Within PBEsol, CdPbTe$_2$ (space group R3m, No. 160) is found to have a cell volume per atom of 39.6 Å3/atom.
Fe$_2$Co$_3$PtNi$_2$ (space group Pmmm, No. 47) was studied in PBEsol, where its electronic DOS in a window of about ±0.2 eV centered on the Fermi energy equals 0.762 states/eV per atom, its spin polarization ratio near the Fermi energy equals -53.75 % and its largest single-site spin moment (m$_{max}$) equals 2.739 μB.
CdMgSTe (space group R3m, No. 160) was studied in TPSS, where its heat of formation equals -0.83 eV atom⁻¹.
Within r2SCAN, L12 TiCo$_3$ (space group Pm-3m, No. 221) (-1% (110) biaxial strain) (remark: doubtful) is found to have an electronic DOS in a window of about ±0.2 eV centered on the Fermi energy of 0.774 states/eV per atom, a ⟨v$_F$⟩ of 3.007 10⁵ m/s, a spin polarization ratio near the Fermi energy of -90.68 % and a largest single-site spin moment (m$_{max}$) of 1.331 μB.
Within r2SCAN, Nb3AlC2 (space group P63/mmc) (+1% biaxial strain in the (0001) plane) is found to have an electronic DOS in a window of about ±0.4 eV centered on the Fermi energy of 0.296 states/eV per atom, a strain energy E$_s$ of 3.404 meV per atom and a mean in-plane stress (negative in compression) of 4.061 GPa.
Experiment gives unstrained BaTiO3 (P4mm) a smallest direct gap of 3.05 eV (298 K, optical absorption). tetragonal BaTiO$_3$ (applied [110]–[001] shear of +3.6%) was studied in GW (G₀W₀@PBE) (remark: doubtful: the cells may differ in a second way, such as a distortion that only some of them made, so their differences needn't come from the stated change), where its calculated smallest direct gap equals 4.125 eV.
Within HSE06@PBE, Cd$_2$Zn$_2$S$_3$Se (space group P3m1, No. 156) (+1% [0001] uniaxial strain) is found to have a calculated bandgap of 2.13 eV.
When PdP2 (C2/c) is measured, the density is 5.638 g/cm³ (x-ray). Within PBEsol, PdP$_2$ (space group C2/c, No. 15) is found to have a unit-cell edge length a of 6.777 Å, a b of 5.846 Å, a lattice parameter c of 5.855 Å, a volumetric mass density of 5.685 g cm⁻³, a mean NN distance of 2.250 Å and a lattice angle β of the conventional cell of 122.0 deg.
Ti$_4$Co$_7$Ge$_6$ (space group Im-3m, No. 229) (at 4 GPa) was studied in PBE (remark: doubtful), where its electronic DOS in a window of about ±0.4 eV centered on the Fermi energy equals 0.590 states/eV per atom.
Within MACE-MPA-0 (machine-learned potential), AgInSnO$_4$ (space group Pmc2$_1$, No. 26) is found to have a lowest ω$_{opt}$(Γ) (< 0 if imaginary) of 50.20 cm^-1.
Within r2SCAN, Hf$_2$TiO$_6$ (space group P-3m1, No. 164) is found to have a calculated bandgap of 2.26 eV.
Within PBEsol+U, LaAgTi$_2$O$_6$ (space group P4/mmm, No. 123) (+1.2% (001) biaxial strain) is found to have a strain energy E$_s$ of 3.573 meV per atom and a mean in-plane stress (negative in compression) of 3.975 GPa.
Experimentally, unstrained GaInO3 (P63/mmc) has a volume of 11.42 Å³/atom (diffraction). Within r2SCAN, GaInO$_3$ (space group R32, No. 155) (+0.75% [0001] uniaxial strain) is found to have a cell volume per atom of 11.3 Å3/atom.
Within HSE06@PBE, Sn$_3$CO$_8$ (space group P3m1, No. 156) is found to have a calculated smallest direct gap of 1.747 eV.
MnFePtPd (space group Cmmm) was studied in PBEsol (remark: doubtful), where its electronic DOS in a window of about ±0.2 eV centered on the Fermi energy equals 0.952 states/eV per atom.
Mo3SnS5Se3 (space group P3m1) (-3% uniaxial strain along [11-20]) was studied in PBE+D3(BJ), where its calculated bandgap equals 0.00 eV.